Computed values

When the (100) surface of CrTaO4 (Cmmm) (12.9 Å film) is calculated with PBEsol, the magnetization M is 0.48 μB/atom.

When Ag (Fm-3m) is calculated with r2SCAN+SOC (remark: doubtful), the average DOS within approximately ±0.4 eV of the Fermi level is 0.314 states/eV per atom.

We ran PBEsol on a neutral interstitial F atom (F$_\text{i}$) in In$_{3}$GaO$_{6}$ (#146) (40-atom supercell, elemental reference states) and found that its ΔE$_{f}$ is 0.84 eV.

In the lab, bulk CuInSe2 (I-42d) shows a band gap of 1.04 eV (298 K). We ran HSE06 on a chalcopyrite copper indium diselenide(110) slab (#122) (4.1 Å thick film) and found that its computed E$_{g}$ is 2.26 eV.

We ran PBE+D3(BJ) on a sheet of BVCGe (R3m) (2 layers) and found that its cleaving energy is 0.70 J m-2.

We ran PBE+D3(BJ) on a sheet of Sb4S3Se3 (P2/m) (1 layer) and found that its electron effective mass is 0.15 m₀.

We ran PBEsol on titanium mononitride (#139) (ε$_{biaxial}$ = -1%, strain plane (001)) and found that its average DOS within approximately ±0.4 eV of the Fermi level is 0.384 states/eV per atom.

We ran r2SCAN on a LiAuSn$_{2}$(10$\bar{1}$0) slab (#164) (7.5 Å thick film) (remark: doubtful: it includes the strain energy of another functional's geometry) and found that its surface energy γ is 0.55 J m-2.

We ran PBE on Sc$_{4}$InN$_{5}$ (#12) (remark: doubtful: it includes the strain energy of another functional's geometry) and found that its ΔE$_{f}$ is -1.43 eV/atom.

When an anatase hafnia(001) slab (#141) (5.3 Å thick film) is calculated with PBE, the mean NN distance is 2.072 angstrom, the slab thickness d between the centres of the outermost atoms is 3.675 angstrom and the shortest interatomic distance d$_{min}$ is 2.062 angstrom.

We ran r2SCAN on hexagonal Pd$_{2}$Ge and found that its average DOS within approximately ±0.4 eV of the Fermi level is 0.226 states/eV per atom.

We ran MS2 on an ultrathin sheet of germanium monosulfide and found that its E$_{vac}$ − E$_{VBM}$ is 5.38 eV.

When a SrSc$_{2}$HfGe$_{2}$(100) slab (#107) (6.3 Å thick film) is calculated with PBE, the mean NN distance is 2.877 angstrom, the slab thickness d between the centres of the outermost atoms is 5.038 angstrom and the shortest interatomic distance d$_{min}$ is 2.760 angstrom.

We ran LDA on HfTe2 (P-3m1) and found that its average DOS within approximately ±0.4 eV of the Fermi level is 0.285 states/eV per atom.

When Mg2CdHgTe4 (Pm) is calculated with r2SCAN, the lattice parameter a is 7.521 angstrom, the b is 4.612 angstrom and the cell parameter along the c axis is 7.978 angstrom.

We ran PBEsol on an ultrathin sheet of W$_{3}$TeSe$_{5}$ (remark: doubtful) and found that its E$_{vac}$ − E$_{VBM}$ is 4.89 eV.

When a neutral Ba-site vacancy (V$_\text{Ba}$) (site 1 of 2) in Ba$_{3}$HfPb$_{2}$O$_{9}$ (#123) (supercell size: 30 atoms) is calculated with SCAN, the average DOS within approximately ±0.4 eV of the Fermi level is 0.658 states/eV per atom.

Experimentally, Al2O3 (C2/m) has a volume of 9.37 Å³/atom (diffraction). We ran MACE-MPA-0+D3(BJ) (machine-learned potential) on theta-aluminum oxide and found that its atomic volume is 9.5 Å^3/atom.

We ran PBE on HfZrTiN$_{3}$ (#44) and found that its average DOS within approximately ±0.4 eV of the Fermi level is 0.380 states/eV per atom.

We ran PBEsol on RuNi$_{2}$Si$_{6}$ (#71) and found that its average DOS within approximately ±0.2 eV of the Fermi level is 0.239 states/eV per atom.

When W3ReS8 (Pmm2) is calculated with LDA, the average DOS within approximately ±0.4 eV of the Fermi level is 0.223 states/eV per atom.

When a Zr$_{3}$TiN$_{2}$(010) slab (#38) (15.4 Å thick film) is calculated with PBE, the surface energy γ is 2.13 J m-2.

We ran r2SCAN on a Sb-on-S substitution (Sb$_\text{S}$) in PdPtSTe (#160) (sublattice concentration 1/7) (remark: doubtful: it includes the strain energy of another functional's geometry) and found that its substitutional energy is -0.24 eV.

We ran LDA on MnSb$_{2}$F$_{12}$ (#2) (remark: doubtful) and found that its hole effective mass m$_{h}$* harmonically averaged over directions is 5.012 m₀.